First-principles data

| Crystal | Space group | System | Theory | Result | measured |
|---|---|---|---|---|---|
| Rb3AuS2 | R-3c | - | HSE06 | theoretical bandgap energy 3.32 eV | - |
| α-MoO3 | - | compare: structure | RPBE | V_RPBE 16.80 A^3/atom; RPBE formation energy -1.809 eV atom⁻¹ | volume 12.69 Å³/atom (diffraction), formation enthalpy -745.2 kJ/mol (molybdite, 298.15 K) |
| NiSc2GaO6 | P-6m2 | - | the learned potential PET-OMATPES, at its own relaxed structure and not DFT's | volume V after geometry optimisation with a machine-learned force field 10.85 A^3/atom; MLIP formation energy (MLIP-relaxed structures) -2.641 eV atom⁻¹; ML-potential decomposition energy (negative if stable, all structures relaxed with the same potential) 62 meV atom⁻¹ | - |
| RbHgI3 | P-1 | - | r2SCAN | net magnetic moment μ 0.00 μB/atom | - |
| Ba2ZrTiS6 | P3m1 | - | r2SCAN+rVV10 | E_form -2.02 eV atom⁻¹ | - |
| CsCrF3 | P4/mbm | - | PBE | maximum local magnetic moment 2.97 μB; μ_0M_s 0.00 T; energy advantage of parallel spin alignment over the best alternative arrangement -18 meV per magnetic atom | - |
| (H3O)K3(HSO4)4 | P1 | - | r2SCAN+rVV10 | density 2.32 g/cm3; formation energy with respect to competing phases 9 meV atom⁻¹; cohesive energy per atom 4.11 eV atom⁻¹ | - |
| K2ZnS2 | Ibam | - | r2SCAN+rVV10 | V/N 25.6 A^3/atom | - |
| MnFeCo2 | P4/mmm | - | r2SCAN | maximum local magnetic moment 3.12 μB; μ_0M_s 2.30 T; magnitude of the spin polarization at the Fermi level 46 %; energy advantage of parallel spin alignment over the best alternative arrangement 191 meV per magnetic atom | - |
| K2Cu2HfS4 | P42/mcm | - | PBE | net magnetic moment μ 0.00 μB/atom | - |
| Mg2Ru5Sn2Sb | C2/m | - | the RPA on formation and cohesion (on PBEsol's orbitals) | atomisation energy per atom within the random phase approximation (RPA) 4.62 eV atom⁻¹ | - |
| TaCo2Al5 | I4/mmm | - | r2SCAN | V/N 13.5 A^3/atom | - |